With r2SCAN, we obtain for Mg₂Rh (space group Pnma) a width of the energy window where the principal components of Re ε differ in sign of 0.00 eV, a chroma C* of 7, a L* of 78, an a* value of 4, a CIE b* of 6 and a lowest plasma energy ħω_p over all polarisations of 4.22 eV.
Calculations on TiRuB (space group P6̄2m) with r2SCAN yield an E_form of -0.8 eV/atom.
Calculations on MgSO₄ (space group I4₁/amd) with r2SCAN yield a static k value of 10. Experimentally, MgSO4 (phase not stated) has a static permittivity of 8.2 (293 K, at 500 kHz).
With r²SCAN, for the best-conducting or the mean polarisation, we obtain for Li₂Pd₂Bi (space group R3̄m) a lowest plasmon energy for the most conductive or the average polarisation of 13.19 eV.
With HSE06, on the structure from r²SCAN, of the electrons alone, at long wavelengths, we obtain for Li2HfF6 (space group P-31m) a HSE06 refractive index of 1.471 and a Δn (HSE06) of 0.006.
Calculations on LuTcB₄ (space group P6/mmm) with r2SCAN yield a cell volume per atom of 10 Å^3/atom.
Calculations on Ba₃Ti₃O₆(BO₃)₂ (space group P6̄2m) with HSE06 yield a theoretical band-gap energy of 3.7 eV.
Calculations on KInBr₂ (space group R3̄m) with r²SCAN+rVV10 with independent particles and HSE06's gap, where absorption reaches 1 per μm yield a photon energy at which the absorption coefficient reaches 1 μm⁻¹ of 3.54 eV.
With r2SCAN, we obtain for Mo2Si3As (space group P4mm) a cell volume per atom of 14 Å^3/atom.
With HSE06, we obtain for CaB2S4 (space group R-3) an E_form of -1.0 eV/atom.
With r2SCAN, we obtain for BaSrH3 (space group P-6m2) a maximum on-site magnetic moment of 0.14 Bohr magnetons, a volume magnetization μ_0M of 0.12 T, an absolute value of the spin polarization at E_F of 94 % and an energy of the lowest non-ferromagnetic order relative to the ferromagnetic state of 199 meV per magnetic atom.
With r2SCAN, we obtain for AuGa (space group P2₁3) a cell volume per atom of 19 Å^3/atom. In experiments on AuGa (Pnma), the volume is 17.14 Å³/atom (diffraction).